trigonal BaSi2 (P-3m1): calculated and measured properties

Lattice constant c
- calculated, r2SCAN: 5.378 Å
- calculated, PBEsol: 5.206 Å
- calculated, PBE: 5.343 Å
- experiment: 5.33 Å (high-pressure form, EuGe2 type, X-ray diffraction)

Density
- calculated, PBE: 4.19 g/cm³
- calculated, r2SCAN: 4.2 g/cm³
- calculated, vdW-DF-cx: 4.31 g/cm³
- calculated, r²SCAN+rVV10: 4.25 g/cm³
- calculated, PBEsol: 4.348 g/cm³
- calculated, optB86b-vdW: 4.26 g/cm³
- experiment: 4.26 g/cm³ (high-pressure form, EuGe2 type)

Volume
- calculated, PBEsol+D3(BJ): 23.66 Å³/atom
- calculated, rMS-RPBEl: 25.73 Å³/atom
- calculated, HSE12: 25.4 Å³/atom
- calculated, WC: 24.9 Å³/atom
- calculated, r2SCAN: 25.52 Å³/atom
- calculated, PBEsol: 24.45 Å³/atom
- calculated, SevenNet-l3i5 (machine-learned potential): 25.89 Å³/atom
- calculated, HSE06: 25.39 Å³/atom
- calculated, LDA: 24.03 Å³/atom
- calculated, MS-PBEl: 25.7 Å³/atom
- calculated, TPSS: 25.15 Å³/atom
- calculated, PBE: 25.56 Å³/atom
- calculated, PW91: 26.02 Å³/atom
- calculated, PET-OMAD-S (machine-learned potential): 24.58 Å³/atom
- experiment: 25.20 Å³/atom (diffraction)